Formula; Symmetry; System; Functional; Computed smallest direct gap [eV]; experiment
AcCl3; P63/m; -; HSE06; 6.409; -
RbLiF2; C2/c; +2% uniaxial strain along [100]; HSE06@PBE; 8.596; -
AlBiO4; P63mc; -; PBE; 0.592; -
K6Si2O7; P21/c, #14; +2.4% strain applied along the [010] axis; mBJ; 6.751; -
gamma-Si3N4; Fd-3m, #227; under an applied pressure of 3 GPa; PBE; 3.455; Si3N4 (c (cubic), Fd-3m) at ambient pressure: band gap = 4.8 eV
Ce2ZrO6; Immm, #71; +1.5% (100) biaxial strain, out-of-plane dimension fixed; PBE; 1.882; -
RbSbF6; R-3, #148; (10-10) in-plane biaxial strain of +1.2%; GW (G0W0@PBEsol); 9.491; -
LuAlZrO5; Amm2, #38; under an applied pressure of 6 GPa; r2SCAN; 4.139; -
hexagonal BaCl2; -; -; HSE06@PBE; 5.831; -
Ga2AlN3; P3m1, #156; (0001) in-plane biaxial strain of +3%; PBEsol; 1.880; Ga2AlN3 (alloy, P63mc): band gap = 4.09 eV (film, photoluminescence peak)
In3Al2As5; R3m, #160; (0001) in-plane biaxial strain of +2%; HSE06; 0.925; -
LaAlO3; Imma, #74; under an applied pressure of 9 GPa; PBE; 3.848; LaAlO3 (R-3c) at ambient pressure: band gap = 5.6 eV (single crystal, optical measurement)